{"compound": "orthorhombic La2PtAuZn4", "space_group": "Amm2", "method": "SevenNet-l3i5 (machine-learned potential)", "wavenumber of the lowest-lying optical phonon at the Brillouin zone centre (negative if imaginary) [cm^-1]": 42.80}
{"compound": "VGeAs", "space_group": "I4mm", "method": "r2SCAN", "wavenumber of the lowest-lying optical phonon at the Brillouin zone centre (negative if imaginary) [cm^-1]": 159.4}
{"compound": "monoclinic BaCa4Te5", "space_group": "C2/m", "method": "TM", "remark": "doubtful", "me* [mₑ]": 0.35}
{"compound": "tetragonal LiBaAlBi2", "space_group": "I-4m2", "method": "LDA", "mean atomic volume [Å3/atom]": 28}
{"compound": "NbNi5", "space_group": "F-43m", "method": "PBEsol", "Poisson's ratio (Voigt–Reuss–Hill average)": 0.291, "polycrystalline longitudinal elastic wave velocity vl [km s⁻¹]": 6.499, "shear sound speed (polycrystalline) [km s⁻¹]": 3.531, "θD from elastic constants [K]": 519.7}
{"compound": "cubic ScAgCuIn", "space_group": "F-43m", "system": "(001) plane strained biaxially by -2%", "method": "PBEsol", "wavenumber of the lowest-lying optical phonon at the Brillouin zone centre (negative if imaginary) [cm^-1]": 106.6}
{"compound": "trigonal tellurium", "space_group": "P3_121", "system": "[0001] axis strained uniaxially by -0.5%", "method": "HSE06", "mean atomic volume [Å3/atom]": 37, "lab value": "unstrained Te (P3221): volume 33.77 Å³/atom (diffraction)"}
{"compound": "tetragonal ScZr2HgN", "space_group": "P4/mmm", "method": "PBEsol", "heat of formation [eV/atom]": -1.1}
{"compound": "orthorhombic Ga3AlPAs3", "space_group": "Pmm2", "system": "[010] axis strained uniaxially by -1.5%", "method": "PBEsol", "remark": "doubtful", "εs": 14}
{"compound": "LaAlWO6", "space_group": "P312", "method": "mBEEF", "remark": "doubtful", "hole eff. mass (directional harmonic avg.) [mₑ]": 1.656}
{"compound": "tetragonal CaTaNO2", "space_group": "I4/mcm", "method": "PBEsol", "average electronic part of the relative permittivity": 7.978, "direction-averaged n(0)": 2.825}
{"compound": "WC-type ZrSe", "method": "GFN1-xTB (tight binding)", "density of states N(E) averaged over approximately EF ± 0.2 eV [states/eV per atom]": 2.110, "Fermi-surface average of vF [10⁵ m/s]": 0.561}
{"compound": "orthorhombic SrCd2O3", "space_group": "Immm", "system": "keeping the SrZn2O3 lattice", "method": "DD-r²SCANH", "calculated band gap [eV]": 2.2}
{"compound": "tetragonal Ti2W", "space_group": "I4/mmm", "system": "ε_biax = +3% in the (001) plane, all other strains zero", "method": "SevenNet-0 (machine-learned potential)", "energy difference ΔE with respect to the unstrained lattice [meV/atom]": 33.77, "average in-plane normal stress (+ tensile, − compressive) [GPa]": 10.45}
{"compound": "rhombohedral barium zincate", "space_group": "R-3m", "method": "SevenNet-l3i5 (machine-learned potential)", "mean atomic volume [Å3/atom]": 23, "lab value": "BaZnO2 (P3121): volume 16.84 Å³/atom (diffraction)"}
{"compound": "cubic Ni2AuPb", "space_group": "Fm-3m", "method": "BEEF-vdW", "mean atomic volume [Å3/atom]": 16}
{"compound": "orthorhombic Zr2Co2Ag", "space_group": "Immm", "method": "r2SCAN", "mean atomic volume [Å3/atom]": 17}
{"compound": "SiC", "space_group": "P3m1", "system": "+1.5% uniaxial strain along [11-20]", "method": "HISS", "mean atomic volume [Å3/atom]": 10, "lab value": "unstrained SiC (R3m): volume 10.35 Å³/atom (diffraction)"}
{"compound": "WMoAl10", "space_group": "P312", "method": "HSE06", "remark": "without LO-TO splitting", "highest optical phonon frequency at Γ [cm^-1]": 418}
{"compound": "triclinic Ba2Ga2Al2Se3S5", "space_group": "P1", "method": "LDA", "me* [mₑ]": 0.37}
{"compound": "tetragonal NbIn3", "space_group": "I4/mmm", "method": "r2SCAN", "remark": "without LO-TO splitting", "highest optical phonon frequency at Γ [cm^-1]": 179}
{"compound": "monoclinic InGeBi", "space_group": "Cm", "method": "PBEsol", "wavenumber of the lowest-lying optical phonon at the Brillouin zone centre (negative if imaginary) [cm^-1]": 32.17}
{"compound": "hexagonal Ti3CuN", "space_group": "P6_3/mmc", "method": "PET-OMat-S (machine-learned potential)", "remark": "without LO-TO splitting", "highest optical phonon frequency at Γ [cm^-1]": 837}
{"compound": "tetragonal HfTiIr2Ag2Ga2", "space_group": "P-4m2", "method": "PBEsol", "remark": "without LO-TO splitting", "highest optical phonon frequency at Γ [cm^-1]": 251}